DFT results

At the optB88-vdW level, Cd2HgZnSe3S (Pmm2) (remark: doubtful: it includes the strain energy of another functional's geometry) shows an enthalpy of mixing ΔH$_{mix}$ from the Pmm2 end members Cd$_2$HgZnSe$_4$ and Cd$_2$HgZnS$_4$ of 2.592 meV/atom. According to MS-B86bl, NiSi (Pmmn) (+1.12% shear strain between [001] and [010]) has a density of states within about 0.2 eV of the Fermi energy of 0.266 states/eV per atom, a ⟨v$_F$⟩ of 5.915 10⁵ m/s, an energy difference ΔE with respect to the unstrained lattice of 0.572 meV/atom and a shearing stress of 1.455 GPa. According to PBEsol, EuSi$_2$ (P6/mmm) (remark: not the ground state) has a ρ of 5.951 g/cm3, an average nearest-neighbor distance of 2.596 Å, an a of 4.055 Å, a c lattice constant of 4.077 Å and an average Eu-site bond length (12 nearest neighbors) of 3.105 Å. Measurements on it find a = 4.052, c = 4.482 Å (diffraction). Measurements on EuSi2 (phase not stated) find a density of 5.46 g/cm³ (298 K, tetragonal crystals). At the PBEsol level, Pd$_4$Se (P$\bar{4}$2$_1$c) (-3% biaxial strain in the (001) plane, other dimensions held) shows a lowest optical phonon frequency at Γ (imaginary shown as negative) of 74.62 cm⁻¹.